[r2SCAN meta-GGA] high quartz (SiO₂): calculated minimum direct energy gap = 6.485 eV [experiment: SiO2 (P42/mnm): optical gap 8.75 eV (single crystal, 290 K, optical absorption threshold)]
[DFT (PBE)] TiTaSiGe (Pmmm), -2% biaxial strain in the (010) plane: atomic volume = 15.5 Å³/atom
[vdW-DF] rhombohedral Sn₂C₃ (R3m, rhombohedral) (remark: doubtful: it includes the strain energy of another functional's geometry): ΔH_f = 1.33 eV per atom
[DFT (PBE)] tetragonal Li₂PdH₄ (I4/mmm, tetragonal), +1.5% (001) biaxial strain: a-axis lattice constant = 4.913 Å, unit-cell edge length c = 5.642 Å, theoretical density = 3.033 g/cm3, average nearest-neighbor distance = 1.817 Å, shortest Pd–neighbor distance in the first coordination shell = 1.648 Å, longest Pd bond length in the first coordination shell = 1.648 Å
[DFT (PBEsol)] FeNiSn2 (P6/mmm): a-axis lattice constant = 5.220 Å, unit-cell edge length c = 8.619 Å, theoretical density = 8.619 g/cm3, average nearest-neighbor distance = 2.609 Å, shortest Sn–neighbor distance in the first coordination shell = 2.608 Å, longest Sn bond length in the first coordination shell = 2.651 Å
[rev-vdW-DF2] orthorhombic SnSiO₄ (Cmmm, orthorhombic), +6.75% [001]/[010] shear strain: electron band mass = 0.24 mₑ
[GFN1-xTB (tight binding)] CSi3 (P-4m2), +0.75% shear strain between [100] and [001]: calculated bandgap = 0.00 eV
[PBE+U] NiAs2O4 (P42/mbc): magnetic moment = 0.00 μ_B/atom
[revPBE] tetragonal ScAlN₂ (P4/mmm, tetragonal), +1.2% (100) biaxial strain: atomic volume = 10.5 Å³/atom
[PET-OMat-S (machine-learned potential)] orthorhombic HfZr₃O₈ (Amm2, orthorhombic), +3% (010) biaxial strain: atomic volume = 11.9 Å³/atom
[r2SCAN+D3(BJ)] trigonal Cu₂InAlO₄ (P3̄m1, trigonal): atomic volume = 11.6 Å³/atom
[vdW-DF-cx] ZrTiSi4 (C2/m), +0.8% biaxial strain in the (100) plane: density of states within about 0.4 eV of the Fermi energy = 0.273 states/eV per atom